{"formula": "Cu3Au-type Ni3Pt", "case": "under biaxial strain of +2% in the (111) plane", "xc": "DFT-PBEsol", "volume [Å³/atom]": 12.0}
{"formula": "V5S4Se6", "sg": "P3m1", "xc": "rev-vdW-DF2", "volume [Å³/atom]": 18.4}
{"formula": "LaNiAl", "sg": "C2/m", "xc": "SevenNet-l3i5 (machine-learned potential)", "volume [Å³/atom]": 21.1}
{"formula": "Al2Co3W", "sg": "P4/mmm", "xc": "DFT-r2SCAN", "volume [Å³/atom]": 11.7}
{"formula": "Mn2CaSb2", "sg": "P-3m1", "xc": "PET-OMat-S (machine-learned potential)", "remark": "not the ground state; doubtful: it relaxed to a cell whose proportions differ from the given one's by over 8%", "volume [Å³/atom]": 26.7}
{"formula": "SnTi2", "sg": "P63/mmc", "case": "[11-20] axis strained uniaxially by +3%", "xc": "HISS", "volume [Å³/atom]": 18.0, "expt.": "unstrained SnTi2 (P63/mmc): volume 17.81 Å³/atom (diffraction)"}
{"formula": "ZrHfS3", "sg": "C2/m", "xc": "DFT-PBEsol", "volume [Å³/atom]": 19.3}
{"formula": "AgZnIn2", "sg": "R-3m", "xc": "r2SCAN+D4", "volume [Å³/atom]": 20.3}
{"formula": "KRbU2O6", "sg": "Fm-3m", "xc": "DFT-PBEsol", "volume [Å³/atom]": 15.9}
{"formula": "CrMoRu2N4", "sg": "P-6m2", "xc": "SevenNet-l3i5 (machine-learned potential)", "volume [Å³/atom]": 9.7}
{"formula": "Ni3Te4", "sg": "R-3m", "case": "at p = 5 GPa", "xc": "PET-OMAD-S (machine-learned potential)", "volume [Å³/atom]": 18.7}
{"formula": "C17H22B10", "sg": "P-1", "case": "at 0.5 GPa", "xc": "PET-OMat-S+D3(BJ) (machine-learned potential)", "volume [Å³/atom]": 8.8, "expt.": "C17H22B10 (P-1) at ambient pressure: volume 9.63 Å³/atom (293 K, diffraction)"}
{"formula": "Be2Cd6Se5Te3", "sg": "P3m1", "xc": "PET-OMAD-S (machine-learned potential)", "volume [Å³/atom]": 27.4}
{"formula": "α-cristobalite silicon(IV) oxide", "sg": "P41212", "xc": "DFT-HSE06", "volume [Å³/atom]": 15.2, "expt.": "volume 14.27 Å³/atom (296 K, diffraction)"}
{"formula": "Sn5S2SeTe2", "sg": "C2/m", "xc": "DFT-r2SCAN", "volume [Å³/atom]": 28.1}
{"formula": "ZnNaRb2F6", "sg": "Fm-3m", "xc": "DFT-r2SCAN", "volume [Å³/atom]": 14.9}
{"formula": "Mn2BeMgTe4", "sg": "Cm", "case": "[010] axis strained uniaxially by +4.5%", "xc": "DFT-PBEsol", "volume [Å³/atom]": 28.5}
{"formula": "Sr4Hf3O10", "sg": "I4/mmm", "xc": "DFT-r2SCAN", "volume [Å³/atom]": 14.4}
{"formula": "SrCaAgMg", "sg": "Cm", "xc": "DFT-r2SCAN", "volume [Å³/atom]": 32.3}
{"formula": "TiCu3Nb2", "sg": "P63/mmc", "xc": "MACE-MPA-0 (machine-learned potential)", "volume [Å³/atom]": 14.8}
{"formula": "Hf4NbS8Te2", "sg": "P3m1", "case": "-1% uniaxial strain along [11-20]", "xc": "rVV10", "volume [Å³/atom]": 23.6}
{"formula": "Ga5AlCu2La2", "sg": "Amm2", "case": "[001] axis strained uniaxially by +2.4%", "xc": "DFT-HSE06", "volume [Å³/atom]": 19.4}
{"formula": "NbTaC2", "sg": "C2/m", "case": "chemically ordered, R-3m", "xc": "DFT-r2SCAN", "volume [Å³/atom]": 11.2}
{"formula": "calcium dihydride", "sg": "Fm-3m", "case": "Pbcn before structural optimization", "xc": "DFT-r2SCAN", "volume [Å³/atom]": 13.3, "expt.": "CaH2 (Pnma): volume 12.25 Å³/atom (150 K, diffraction)"}
{"formula": "Mn4Pt7", "sg": "P-1", "xc": "DFT-r2SCAN", "remark": "not the ground state", "volume [Å³/atom]": 15.1}
{"formula": "InGdSe2", "sg": "R-3m", "xc": "MACE-MPA-0 (machine-learned potential)", "volume [Å³/atom]": 29.8}
{"formula": "MgCd3S2Se2", "sg": "R3m", "xc": "PBEsol+D3(BJ)", "volume [Å³/atom]": 25.4}
{"formula": "Cd3Hg2Se4Te", "sg": "Imm2", "xc": "Stillinger-Weber (force field)", "volume [Å³/atom]": 29.0}
{"formula": "MoTiV2S8", "sg": "Pmm2", "xc": "HSE06+D3(BJ)", "volume [Å³/atom]": 16.7}
{"formula": "Ca2Si3O8", "sg": "C2/m", "case": "under biaxial strain of +1% in the (001) plane", "xc": "PET-OMat-S (machine-learned potential)", "volume [Å³/atom]": 10.8}
{"formula": "Sc2CoO", "sg": "R-3m", "case": "[0001] axis strained uniaxially by -2%", "xc": "DFT-r2SCAN", "volume [Å³/atom]": 13.4}
{"formula": "CsCl-type CdCa", "xc": "DFT-r2SCAN", "volume [Å³/atom]": 27.8}